DFT results

Compound	Space group	Case	Method	Remark	Result	measured
PtTeS	P3m1	-	r2SCAN+D4	-	enthalpy of formation -0.4 eV atom⁻¹	-
full-Heusler Co2FeGa	-	-	r2SCAN meta-GGA	-	computed E_g 0.0 eV	band gap 0 eV (metallic, no gap)
Be3Rh	Pm-3m, no. 221	without spin polarization	DFT (PBE)	-	enthalpy of formation -0.4 eV atom⁻¹	-
Li2Sr3Ni3P2	R-3m	-	r2SCAN meta-GGA	-	enthalpy of formation -0.7 eV atom⁻¹	-
TiO2-II	Pbcn	-	HSE06 hybrid DFT	-	computed E_g^dir 4.27 eV	TiO2 (anatase, I41/amd): smallest direct gap 3.5 eV
GeN3Ti4	P63/mmc, no. 194	-	r2SCAN meta-GGA	-	volume per atom 11 Å³/atom	-
Na5O(OH)3	Cm	element: Na, temperature: 600, vacancies: 2	PET-MAD, by classical dynamics	an upper limit	base-10 logarithm of the sodium tracer diffusivity D* (or its upper bound) at 600 K and 2% vacancies on the Na sublattice, by MD using a universal MLIP -5.49 cm²/s; log σ_ion (or upper bound) for Na from uMLIP MD at T = 600 K and 2% Na-site vacancy concentration -0.50 S/cm	-
NaLaTe2	I41/amd	-	r2SCAN+rVV10	-	mass per unit volume 5.07 g/cc; cohesive energy 4.21 eV atom⁻¹	-